Calculated properties

When cristobalite-type BPO4 (I-4) (+2.25% biaxial strain in the (001) plane) is calculated with r2SCAN, the lowest optical phonon at the zone centre (negative if imaginary) is 223.6 cm⁻¹.

We ran PBE on BiAsSe$_4$ (Cm, No. 8) and found that its density is 5.903 g/cm³, its mean distance to the nearest neighbour is 2.599 Å, its lattice constant a is 11.55 Å, its lattice constant b is 3.822 Å, its lattice constant c is 7.678 Å and its β of the conventional cell is 95.25 °.

When a nanosheet of SnGeBi$_4$Te$_8$ is calculated with revTPSS, the hole mass (harmonic mean over directions) is 0.618 m_e.

When PbGeO$_2$ (Cm, No. 8) (keeping the SnGeO$_2$ lattice) is calculated with rev-vdW-DF2, the theoretical smallest direct gap is 1.572 eV.

When Sn2S3Se (P3m1) is calculated with vdW-DF-C09, the theoretical band gap is 0.59 eV.

We ran PBEsol on In$_2$ScLaO$_6$ (P$\bar{6}$m2, No. 187) and found that its bulk modulus is 132 GPa.

We ran GFN1-xTB (tight binding) on CuAu-ordered Ga2PAs (P-4m2) (+1% biaxial strain in the (001) plane) and found that its energy relative to the unstrained cell is 1.337 meV/atom and its mean in-plane stress, positive in tension is 0.917 GPa.

When InGa2AlS6 (R3) is calculated with revPBE+D3(BJ), the theoretical smallest direct gap is 1.341 eV.

We ran PBEsol on a nanosheet of BSb and found that its theoretical smallest direct gap is 0.306 eV.

When Sn3AlN (Pm-3m) is calculated with LAK, the volume is 21.8 Å³/atom.

We ran HSE06@PBE on beta-GaSe (biaxially strained by +1.6% in the (0001) plane) and found that its theoretical band gap is 1.19 eV. In the lab, unstrained GaSe (P63/mmc) shows a band gap of 2.01 eV (295 K, photoluminescence peak).

When Rb$_2$ZnSeSO$_6$ (R$\bar{3}$m, No. 166) is calculated with r2SCAN, the density is 4.363 g/cm³, the mean distance to the nearest neighbour is 1.916 Å, the lattice constant a is 5.493 Å, the lattice constant c is 38.75 Å and the mean distance from the Zn site to its 6 nearest neighbours is 2.170 Å.

When Mg$_3$ZnO$_4$ (C2/m, No. 12) is calculated with PBEsol (remark: without LO-TO splitting), the highest zone-center phonon frequency is 550 cm-1.

We ran PET-OMat-S (machine-learned potential) on WMoSTe$_3$ (P3m1, No. 156) (remark: doubtful: it includes the strain energy of another functional's geometry) and found that its formation energy is -0.28 eV/atom.

We ran r2SCAN on Ge$_7$Se$_6$Te (C2/m, No. 12) (P = 4.5 GPa) and found that its lattice constant a is 17.11 Å, its lattice constant b is 3.928 Å, its lattice constant c is 9.591 Å, its density is 6.166 g/cm³, its mean distance to the nearest neighbour is 2.743 Å and its change in volume is -6.509 %.

When Al3AsSb2 (Imm2) (+2.4% biaxial strain in the (001) plane) is calculated with LDA, the theoretical smallest direct gap is 0.944 eV.

We ran PBEsol on Ru$_2$FeSn (Fm$\bar{3}$m, No. 225) and found that its formation energy is 0.02 eV/atom.

When CaAl$_2$HfO$_6$ (Imm2, No. 44) (P = 12 GPa) is calculated with PBEsol, the theoretical smallest direct gap is 4.098 eV.

We ran LDA on a nanosheet of Cd$_2$ZnCl$_6$ (isotropic in-plane strain of +2.4%) (remark: without LO-TO splitting) and found that its highest zone-center phonon frequency is 242 cm-1.

When Pb$_4$Sn$_2$P$_2$O$_{13}$ (Imm2, No. 44) is calculated with PBE (remark: doubtful: it includes the strain energy of another functional's geometry), the formation energy is -1.41 eV/atom.

When rocksalt AgCl (Fm$\bar{3}$m, No. 225) is calculated with LDA, the hole mass (harmonic mean over directions) is 0.577 m_e.

We ran LDA on HfTaNbC$_3$ (P3m1, No. 156) and found that its density is 12.07 g/cm³, its mean distance to the nearest neighbour is 2.226 Å, its lattice constant a is 3.165 Å, its lattice constant c is 7.743 Å and its mean distance from the Hf site to its 6 nearest neighbours is 2.267 Å.

We ran HSE06@PBE on a nanosheet of SnSe$_2$ (isotropic in-plane strain of +0.5%) and found that its electron affinity is 5.13 eV.

We ran MACE-MPA-0 (machine-learned potential) on ordered Al₀.₅In₀.₅GaO₃ (No. 8) and found that its formation energy is -2.13 eV/atom.

We ran mBJ on HAlO2 (Cmc21) (-0.8% biaxial strain in the (010) plane) (remark: doubtful) and found that its hole mass (harmonic mean over directions) is 1.394 m_e.

We ran LDA on Sc$_4$AlGaN$_6$ (C2, No. 5) (remark: doubtful: it includes the strain energy of another functional's geometry) and found that its formation energy is -1.85 eV/atom.

We ran PBEsol on NbZrTi$_2$Si$_4$ (Pmmm, No. 47) and found that its volume is 15.3 Å³/atom.

We ran PW91 on AlB2-type ZrB$_2$ and found that its lowest optical phonon at the zone centre (negative if imaginary) is 442.8 cm⁻¹.

When Sn$_2$Ge$_5$C (P3m1, No. 156) is calculated with MS2, the volume is 22.5 Å³/atom.

When OsGe (P2$_1$3, No. 198) (biaxially strained by +1.6% in the (111) plane) is calculated with PBEsol, the energy relative to the unstrained cell is 9.543 meV/atom and the mean in-plane stress, positive in tension is 6.422 GPa.

We ran PBEsol on Ni3Tl2S2 (R-3m) and found that its density is 9.277 g/cm³, its mean distance to the nearest neighbour is 2.318 Å, its lattice constant a is 5.419 Å, its lattice constant c is 13.70 Å and its mean distance from the Tl site to its first shell of neighbours is 2.789 Å.

We ran PET-OMat-S (machine-learned potential) on InAl$_2$N$_2$As (Imm2, No. 44) and found that its lowest optical phonon at the zone centre (negative if imaginary) is 80.10 cm⁻¹.